crystal & symmetry & system & measured & method & remark & result \\
\hline
Fe$_3$NiP$_4$ & Pm & +1.5% uniaxial deformation along [100] & - & optB88-vdW & - & calculated band gap 0.00 eV \\
Ta3VS10 & P4mm & at 2 GPa & - & vdW-DF-cx & - & net spin moment 0.04 μB per atom \\
cubic Cl$_3$CsSn & - & - & - & optB88-vdW & - & harmonic mean of the directional hole effective masses 0.107 m0 \\
β-tin Si & I41/amd & +4.5% uniaxial strain along [110] & unstrained Si (diamond, Fd-3m): highest zone-centre phonon 520.2 cm⁻¹ (single crystal, 298 K, Raman scattering) & PBE+D3 & without LO-TO splitting & highest optical phonon frequency at Γ 306 cm-1 \\
AlLa$_2$O$_6$Sc & P4/mmm & - & - & CHGNet 0.3.0 (machine-learned potential) & - & lowest optical phonon frequency at Γ (imaginary shown as negative) -216.2 cm-1 \\
CuF$_4$Na$_2$ & P2$_1$/c & - & - & PBE+D4 & - & net spin moment 0.14 μB per atom \\
AlGaO$_6$Sc$_2$ & P$\bar{6}$m2 & - & - & GGA-PBE & - & calculated band gap 3.05 eV \\
AlAsGaP$_3$ & Imm2 & constrained to the InGaAlP$_3$ lattice & - & GGA-PBE & - & calculated band gap 0.00 eV \\
Al$_2$GaSb$_3$ & I$\bar{4}$m2 & - & - & GGA-PBEsol & - & average volume per atom 29.1 Å³/atom \\
wurtzite InN & P6$_3$mc & +3% uniaxial deformation along [0001] & unstrained InN (P63mc): band gap 0.7 eV (300 K, direct) & HSE06 hybrid DFT & - & calculated band gap 0.22 eV \\
Hg$_2$STe$_2$Zn & P3m1 & - & - & r2SCAN meta-GGA & - & average volume per atom 29.9 Å³/atom \\
ordered W$_{0.75}$Mo$_{0.25}$Te$_2$ & P$\bar{6}$m2 & -2.4% uniaxial deformation along [11$\bar{2}$0] & - & HSE06@PBE & - & calculated band gap 1.06 eV \\
CFe$_4$SnZr$_2$ & P4/mmm & - & - & WC & doubtful: it includes the strain energy of another functional's geometry & formation enthalpy 0.33 eV per atom \\
O$_9$Ti$_4$Y$_2$ & R3 & - & - & MACE-MPA-0 (machine-learned potential) & - & lowest optical phonon frequency at Γ (imaginary shown as negative) -51.51 cm-1 \\
ordered AlP$_{0.5}$As$_{0.5}$ & P$\bar{4}$m2 & - & - & HSE06@PBE & - & calculated minimum vertical band gap 2.124 eV \\
orthorhombic perovskite LaO$_3$Sc & - & (001) in-plane biaxial strain of +2% & LaO3Sc (Pnma): a = 5.791, b = 8.095, c = 5.68 Å (diffraction, on the paper's own axes); unstrained LaO3Sc (perovskite, Pnma): density 5.786 g/cm³ (from unit-cell volume) & GGA-PBEsol & - & unit-cell parameter a 5.889 Å; lattice constant b 8.208 Å; c 5.547 Å; mass per unit volume 5.745 g/cc; ⟨d$_{NN}$⟩ 2.157 Å; d$_{min}$(Sc–first shell) 2.094 Å \\
3R-MoS$_2$ & - & +1.6% uniaxial deformation along [11$\bar{2}$0] & - & GGA-PBE & - & calculated minimum vertical band gap 1.697 eV \\
ThPt2Si2 & P4/nmm & -3% biaxial strain in the (001) plane & - & GGA-PBEsol & - & D(E) averaged from about 0.2 eV below to about 0.2 eV above E$_F$ 0.380 states/eV per atom; ΔE vs. the undeformed cell 22.27 meV atom⁻¹; mean biaxial stress (tension positive) -5.694 GPa \\
O$_2$SVZn & P4/mmm & - & - & MACE-MPA-0 (machine-learned potential) & - & average volume per atom 14.8 Å³/atom \\
Ag$_2$Au$_3$Sn & C2/m & (001) in-plane biaxial strain of -2.4% & - & GGA-PBEsol & doubtful & ΔE vs. the undeformed cell 16.93 meV atom⁻¹ \\
Cl$_2$CoN$_2$Ni & Amm2 & - & - & r2SCAN meta-GGA & not the ground state & net spin moment 0.22 μB per atom \\
BCWZr & R3m & - & - & GGA-PBE & - & unit-cell parameter a 3.226 Å; c 16.06 Å; mass per unit volume 10.25 g/cc; ⟨d$_{NN}$⟩ 2.255 Å; d$_{min}$(W–first shell) 2.220 Å; maximum distance from W to its first-shell neighbors 2.247 Å \\
HfLiZr$_2$ & Pmm2 & -1.5% uniaxial deformation along [001] & - & MACE-MPA-0 (machine-learned potential) & - & ΔE vs. the undeformed cell 0.679 meV atom⁻¹; longitudinal stress in uniaxial tension (+) or compression (−) -0.639 GPa \\
CrN & I4/mmm & +2.4% biaxial strain in the (001) plane, other dimensions held & - & DFT-LDA & doubtful: the average over energy may be far from the value at the Fermi level itself, and can even change the other way & D(E) averaged from about 0.4 eV below to about 0.4 eV above E$_F$ 0.778 states/eV per atom \\
O$_6$Sr$_2$TiZr & P4mm & - & - & DFT-LDA & - & average volume per atom 12.8 Å³/atom \\
S$_4$WZr & P$\bar{6}$m2 & (0001) biaxial strain, ε$_∥$ = +3%, ε$_⊥$ = 0 & - & PBE+D3(BJ) & - & ΔE vs. the undeformed cell 25.26 meV atom⁻¹; mean biaxial stress (tension positive) 6.562 GPa \\
Al$_4$BN$_6$Y & P3m1 & - & - & GGA-PBEsol & - & calculated band gap 1.97 eV \\
IN$_2$PTa$_2$ & Pc & - & - & r2SCAN+rVV10 & - & D(E) averaged from about 0.4 eV below to about 0.4 eV above E$_F$ 0.373 states/eV per atom \\
MoO$_9$Te$_2$ & P4/mmm & - & - & MS2 & - & D(E) averaged from about 0.4 eV below to about 0.4 eV above E$_F$ 0.160 states/eV per atom \\
ordered Si$_{0.5}$Ge$_{0.5}$ & P$\bar{3}$m1 & - & - & Tersoff (force field) & - & average volume per atom 21.3 Å³/atom \\
BaO$_6$PbSnTi & F$\bar{4}$3m & - & - & PET-OMAD-S (machine-learned potential) & - & average volume per atom 13.0 Å³/atom \\
C$_2$PbSi & P3m1 & (10$\bar{1}$0) biaxial strain, ε$_∥$ = -1.5%, ε$_⊥$ = 0 & - & PW91 & - & calculated minimum vertical band gap 0.904 eV \\